DFT results

crystal	symmetry	system	method	remark	result	lab value
Y2OTe2	P-6m2	-	GW (G₀W₀@PBE)	-	calculated E_g (direct) 1.583 eV	-
WVC2	Pmm2	-	revTPSS	-	density of electronic states g(E) within roughly 0.2 eV on either side of the Fermi level 0.716 states/eV per atom; Fermi velocity averaged over the Fermi surface 3.070 10⁵ m/s	-
Cu2CrOF4	Cmcm	-	r2SCAN	-	magnetic moment 0.25 μ_B/atom	-
LaGaO3	Pm-3m	-	PBEsol	-	incompressibility 194 GPa	LaGaO3 (Pnma): bulk modulus 165 GPa (second-order Birch-Murnaghan fit to published V-P data)
In2GaSb3	P3m1	-	SevenNet-l3i5 (machine-learned potential)	-	formation energy from the elements -0.11 eV/atom	-
antiperovskite Ni3GaC	-	-	SevenNet-l3i5 (machine-learned potential)	-	volume per atom 10.7 Å^3/atom	-
Cu2CdSnTe2S2	Fmm2	ε_biax = +1% in the (001) plane	PBEsol	-	calculated bandgap 0.00 eV	-
YSc6InN8	C2/m	ε_biax = +3% in the (001) plane	PBEsol	-	volume per atom 12.3 Å^3/atom	-
bunsenite (nickel(II) oxide)	-	ε_biax = +0.8% in the (110) plane	PBEsol	not the ground state	density of electronic states g(E) within roughly 0.2 eV on either side of the Fermi level 0.733 states/eV per atom; Fermi velocity averaged over the Fermi surface 2.989 10⁵ m/s; spin polarisation near the Fermi level -6.66 %; maximum local spin moment 1.341 Bohr magnetons	unstrained NiO (rocksalt (cubic), antiferromagnetic, Fm-3m): ordered moment 1.77 μB (for Ni)
hcp silver	P63/mmc	ε_biax = -1.5% in the (0001) plane	GFN1-xTB (tight binding)	-	strain energy 4.002 meV atom⁻¹; average in-plane normal stress (+ tensile, − compressive) -2.370 GPa	-
HfSTe	-	freestanding sheet	PBEsol	-	mean nearest-neighbour distance 2.647 Å; thickness excluding van der Waals radii 3.388 Å; cell length a 3.642 Å; average distance from the Hf site to its 6 nearest neighbors 2.711 Å	-
B3P2As	I-4m2	[100] axis strained uniaxially by -1%	HSE06@PBE	-	calculated E_g (direct) 1.812 eV	-
In3GaAsSb3	Cm	[100] axis strained uniaxially by +0.75%	PET-OMat-S (machine-learned potential)	-	strain energy 0.367 meV atom⁻¹; applied uniaxial stress (σ > 0 for tension) 0.489 GPa	-
matlockite-type BaFI	P4/nmm	[110] axis strained uniaxially by -1.5%	r2SCAN	without LO-TO splitting	ω_max(Γ) 251 1/cm	-
Heusler LiNi2Sn	-	fixed MnNi2Sn cell	PBE	-	mean nearest-neighbour distance 2.623 Å; average distance from the Li site to its 8 nearest neighbors 2.623 Å	-
PbCaRu2O6	I-42m	-	SCAN	-	calculated bandgap 0.00 eV	-
β-tin monoselenide	-	ε_biax = -2% in the (010) plane	LDA	-	strain energy 8.546 meV atom⁻¹; average in-plane normal stress (+ tensile, − compressive) -2.751 GPa	-
Ga3AlN3Sb	Pmm2	-	r2SCAN	-	crystal density 5.248 g cm⁻³; mean nearest-neighbour distance 2.023 Å; cell length a 3.122 Å; cell length b 3.179 Å; c-axis length 12.75 Å; average distance from the N site to its 4 nearest neighbors 1.939 Å	-
B2 MgAu	-	-	r2SCAN+D4	-	calculated bandgap 0.00 eV	-
SnSb2O6	R3	35% unlike-species pairs, R3 ordering	r2SCAN	-	formation energy from the elements -1.32 eV/atom	-
zinc-blende BeS	F-43m	-	PET-OMat-S (machine-learned potential)	-	volume per atom 14.5 Å^3/atom	-
AlSiGeTaO8	I-4m2	-	GLLB-SC	-	directional harmonic mean hole mass ⟨1/m_h*⟩⁻¹ 1.618 m_e	-
HgZn2SeTe2	P3m1	ε_biax = -3.6% in the (0001) plane, all other strains zero	PBE+D3	-	strain energy 27.16 meV atom⁻¹; average in-plane normal stress (+ tensile, − compressive) -4.556 GPa	-
MoTi2C2Si	P-6m2	-	LDA	doubtful: the average over energy may be far from the value at the Fermi level itself, and can even change the other way	density of electronic states g(E) within roughly 0.4 eV on either side of the Fermi level 0.421 states/eV per atom	-
TiNbRu4IrAl3	Amm2	ε_biax = -1.5% in the (100) plane	r2SCAN	-	cell length a 3.114 Å; cell length b 4.253 Å; c-axis length 21.02 Å; crystal density 9.763 g cm⁻³; mean nearest-neighbour distance 2.553 Å; shortest bond length from Ti to its first coordination sphere 2.491 Å	-
Sc2YAl2N5	R-3m	-	PET-MAD-S 1.6+D3(BJ) (machine-learned potential)	-	min. optical phonon freq. at Γ (imag. as negative) 107.0 1/cm	-
HfZr2Nb2N5	Immm	-	PET-OMat-S (machine-learned potential)	-	volume per atom 11.6 Å^3/atom	-
Zn2SSe	P3m1	[11-20] axis strained uniaxially by -1.5%	r2SCAN	-	electron band mass 0.17 m_e	-
cubic Laves phase LaIr2	-	[110] axis strained uniaxially by +2.4%	r2SCAN	-	calculated bandgap 0.00 eV	unstrained LaIr2 (Fd-3m): band gap 0 eV (a metal, no gap)
WNbCrN3	R32	-	PBEsol	-	crystal density 10.60 g cm⁻³; mean nearest-neighbour distance 2.124 Å; cell length a 4.921 Å; c-axis length 16.61 Å; average distance from the Nb site to its 6 nearest neighbors 2.169 Å	-
Ge3HfNb2O9	P4mm	-	rVV10	-	volume per atom 13.8 Å^3/atom	-
2H-aluminum phosphide	-	-	PET-OMat-S (machine-learned potential)	-	single-crystal elastic constant C44 39.18 GPa; Poisson's ratio (Voigt–Reuss–Hill average) 0.265; estimated Vickers hardness (empirical correlation) 6.997 GPa; polycrystalline longitudinal elastic wave velocity v_l 7.930 km/s; transverse acoustic velocity v_T in polycrystalline form 4.485 km/s; Debye temperature derived from elastic moduli 539.2 K	AlP (F-43m): Debye temperature 687 K (300 K); AlP (zincblende, F-43m): Knoop hardness 500 kgf/mm², or 4.9 GPa